Calculated properties

InMnVF6(11-20) slab (space group P312), t_film = 8.2 Å | PBEsol+U | E_vac − E_CBM: 3.72 eV
MgSc3Ir2 (space group P4/mmm), Cd_Mg defect, substitution level 1/4 | DFT-LDA | density of electronic states g(E) within roughly 0.4 eV on either side of the Fermi level: 0.624 states/eV per atom
Pd12Au3Bi (space group P4/mmm), Au_Pd^{0} defect (site 1 of 5), cell size N_atoms = 32 | r²SCAN | density of electronic states g(E) within roughly 0.4 eV on either side of the Fermi level: 0.967 states/eV per atom
ordered Cd0.5Zn0.5S (space group Cm) | PBEsol+D3 (remark: doubtful: it includes the strain energy of another functional's geometry) | formation energy per atom: -0.73 eV atom⁻¹
Ga5N4As (space group R3m), P_N defect (site 2 of 4), substitution level 1/16 | DFT-LDA | density of electronic states g(E) within roughly 0.4 eV on either side of the Fermi level: 0.092 states/eV per atom
BeHg2Te3 (space group P1) | Hartree-Fock | calculated largest eigenvalue gap in the neighborhood of the Fermi level: 6.287 eV | calculated HOMO-LUMO gap: 6.287 eV
CoNi2Pt2Pd (space group I-4m2) | PET-OMat-S (machine-learned potential) | Hill-averaged shear modulus G_H: 75.93 GPa | Young's modulus (Voigt–Reuss–Hill average): 201.5 GPa | maximum zone-centre phonon frequency ω_max of the modelled cell: 239.2 1/cm | ν_VRH: 0.327 | polycrystalline longitudinal sound velocity: 4.589 km/s | shear sound speed (polycrystalline): 2.328 km/s
HfZr2Ru3 (space group P-3m1), (10-10) surface, 3.9 Å film | HSE | work function Φ: 3.63 eV
Be17Ta2 (space group R-3m), neutral Be vacancy (12-fold site), 38-atom cell, Ta-rich | GGA-PBEsol | E_form: 1.58 eV
IrPdZnSn (space group I-4m2) | r2SCAN+SOC (remark: doubtful: it includes the strain energy of another functional's geometry) | formation energy per atom: -0.30 eV atom⁻¹
Ba3SrTa2O9 (space group P-3m1), Re_Ta defect, substitution level 1/4 | AM05 | calculated largest eigenvalue gap in the neighborhood of the Fermi level: 1.809 eV | calculated HOMO-LUMO gap: 0.000 eV
LaIr2Ga2 (space group P4/nmm) | optB86b-vdW (remark: doubtful: it includes the strain energy of another functional's geometry) | formation energy per atom: -0.75 eV atom⁻¹
FeAlO4 (space group I4_1md), V_O^{0} defect (next to 2 Al and 1 Fe), cell size N_atoms = 36 | r²SCAN (remark: not the ground state) | total magnetic moment per cell: 18 μB | maximum local spin moment: 2.968 μB
La3RhPt2In3 (space group P31m), In_i^{0} defect, cell size N_atoms = 27 | HSE (remark: doubtful: a label or description may not fit the structure that was computed) | density of electronic states g(E) within roughly 0.4 eV on either side of the Fermi level: 0.487 states/eV per atom
K2H2MnOF5 (space group P2_1/m) | mBEEF (remark: not the ground state) | calculated HOMO-LUMO gap: 0.993 eV
Pt2NiSi4 (space group R-3m), Pt_Si^{0} defect (9-fold site), 28-atom supercell, referenced to the pure elements | GGA-PBEsol | E_form: 0.55 eV
KScTi2O6(001) slab (space group C2/c), t_film = 5.9 Å | HSE | calculated band gap: 5.26 eV
Nb2WTiSi4 (space group Pmm2), Ta_W defect, substitution level 1/4 | r²SCAN | ΔE_sub: -0.64 eV
Sc2S2Te (space group Immm) | HSE | lattice parameter along the a axis: 3.907 angstrom | unit-cell parameter b: 5.084 angstrom | unit cell dimension c: 12.63 angstrom | ρ: 3.727 g/cm3 | average nearest-neighbour interatomic distance: 2.634 angstrom | minimum atomic pair distance r_min: 2.568 angstrom
In2S2Se(001) slab (space group C2/c), t_film = 8.9 Å | GGA-PBEsol | E_vac − E_CBM: 4.77 eV
Hf3Cr3AsP2 (space group P-62m) | HSE03 | average volume per atom: 14.5 Å³ per atom
Al3P2As (space group P-4m2), Si substituting for Al (site 4 of 4), 1 in 24 | r²SCAN | ΔE_sub: 2.09 eV
Pd2PtGe2(010) slab (space group Cmc2_1), t_film = 6.8 Å | rev-vdW-DF2 | work function Φ: 4.66 eV
ordered Sc4PTe0.5Se0.5S2 (space group C2/m) | optB88-vdW (remark: doubtful: it includes the strain energy of another functional's geometry) | ΔH_mix relative to Sc4PSeS2 (Imma) and Sc4PTeS2 (Imma): -10.65 meV per atom
TaNi3 (space group R-3m) | GGA-PBEsol | average volume per atom: 11.9 Å³ per atom; vs experimental value: TaNi3 (Pmmn): volume 12.34 Å³/atom (diffraction)
MgCd2Se3(10-10) slab (space group P-3m1), t_film = 3.4 Å | HSE | calculated direct band gap: 1.725 eV
Tl2Cu2SnSe4(110) slab (space group Fmm2), t_film = 16.0 Å | DFT-LDA | ionization energy: 5.30 eV
ordered In0.375Ga0.625Se0.75S0.25 (space group Pm), Al_Ga defect (site 4 of 5), substitution level 1/10 | rVV10 | ΔE_sub: -0.51 eV
W3Si5C8 (space group Cm), Si_C^{0} defect (site 4 of 8), cell size N_atoms = 32 | GGA-PBEsol | density of electronic states g(E) within roughly 0.4 eV on either side of the Fermi level: 0.247 states/eV per atom
Zr2ZnIn, (100)-oriented slab, approximately 11 Å in thickness, {110}-oriented in the parent tetragonal frame, tin in place of the outermost indium | HSE03 | calculated band gap: 0.00 eV
CaRuPd2Ga4 (space group R-3m), V_Ca^{0} defect, cell size N_atoms = 32 | TM | density of electronic states g(E) within roughly 0.4 eV on either side of the Fermi level: 0.403 states/eV per atom
ScV2B6 (space group P6/mmm), Zr_V defect, substitution level 1/12 | SevenNet-0 (machine-learned potential) | ΔE_sub: -0.48 eV